DFT results

Formula & Space group & Case & experimental value & Theory & Volume [Å³/atom] \\
\hline
GaHfSn2 & I4/mmm, No. 139 & - & - & GGA-PBEsol & 20.9 \\
CsBaSb & P63/mmc & - & - & TPSS & 42.7 \\
CoGeSiV & Pmm2, No. 25 & superlattice with 1/1 periodicity & - & HSE & 12.6 \\
Ti3V3MoFe & R3 & 1 + 1 superlattice & - & HSE & 14.4 \\
BCRu & P21/m, No. 11 & superlattice with 2/2 periodicity & - & GGA-PBEsol & 8.7 \\
CsKRbAu3As2 & R3m & 1 + 1 superlattice & - & HSE & 30.9 \\
BaCaMg4Sb4 & Cmme, No. 67 & superlattice with 2/2 periodicity & - & r²SCAN & 29.7 \\
B3CoTi & Cmcm, No. 63 & - & - & vdW-DF2 & 8.6 \\
NbTi & P-3m1, No. 164 & superlattice with 4/4 periodicity & - & GGA-PBEsol & 17.3 \\
CuLiP2Sr2 & Pmm2, No. 25 & superlattice with 2/2 periodicity & - & GGA-PBEsol & 20.9 \\
MnB & I41/amd & - & MnB (Pnma): volume 8.59 Å³/atom (300 K, diffraction) & GGA-PBEsol & 8.0 \\
MgPt2Si2 & Cmcm & - & - & r²SCAN & 16.4 \\
AgAl2Au & P-1, No. 2 & superlattice with 2/2 periodicity & - & GGA-PBEsol & 16.7 \\
Ta2NiIrP2 & Pmn21 & 2 + 2 superlattice & - & MACE-MPA-0 (machine-learned potential) & 13.7 \\
CaGa8La2Mg & P-4m2, No. 115 & superlattice with 1/1 periodicity & - & HSE12 & 21.2 \\
rocksalt CTa & - & - & volume 11.04 Å³/atom (diffraction) & GGA-PBEsol & 10.9 \\
Al2CuTi2 & I4mm, No. 107 & - & - & GGA-PBEsol & 14.7 \\
MoFe3Co & Cm & - & - & MACE-MPA-0 (machine-learned potential) & 12.3 \\
As2MnP2Ru & P2, No. 3 & superlattice with 2/2 periodicity & - & r²SCAN & 15.8 \\
hcp Au & P63/mmc, No. 194 & - & volume 17.77 Å³/atom (diffraction) & r²SCAN & 17.6 \\
AlAsRb & C2/m, No. 12 & - & - & HSE & 28.0 \\
Al2LuNi & Cmcm, No. 63 & - & - & SevenNet-l3i5 (machine-learned potential) & 17.1 \\
Sc3Zr & P21/m, No. 11 & - & - & GGA-PBEsol & 23.2 \\
GeC & Cmmm & - & - & r²SCAN & 16.2 \\
O2Ti-II & - & - & O2Ti (P42/mnm): volume 10.41 Å³/atom (diffraction) & vdW-DF-cx & 10.2 \\
C11b AlCr2 & I4/mmm, No. 139 & - & - & r²SCAN & 12.4 \\
S4Se3Sn2TeZr2 & P3m1, No. 156 & superlattice with 4/4 periodicity & - & rev-vdW-DF2 & 24.8 \\
AsGeMgSb & I212121, No. 24 & superlattice with 1/1 periodicity & - & HSE & 27.8 \\
AgLiMgY & Pmm2, No. 25 & superlattice with 4/4 periodicity & - & PET-OMAD-S (machine-learned potential) & 21.0 \\
Pb3Se4Sn & Pmm2, No. 25 & - & - & PET-OMAD-S (machine-learned potential) & 28.0 \\
orthorhombic perovskite BaO3Ti & - & - & volume 12.85 Å³/atom (diffraction) & r²SCAN & 13.0 \\
ordered MoAs0.5P0.5 & Pmm2, No. 25 & superlattice with 1/1 periodicity & - & r²SCAN & 15.3 \\